DFT results

According to GW (G0W0 from PBE), MoSeTe (space group P-6m2) has a computed smallest direct gap of 0.933 eV. According to PBE, NaPb2LaTi4O12 (space group P-42m) has a hole mass (harmonic mean over directions) of 1.171 m_e. When PbCl2 (Pnma) is measured, the volume is 25.91 Å³/atom (diffraction). At the PBEsol level, cotunnite (PbCl2) (space group Pnma) shows a volume of 25.6 Å³/atom. At the PBE level, IrAl (space group P3m1) (-3% biaxial strain in the (0001) plane) shows a strain normal to the (0001) plane of 1.876 %.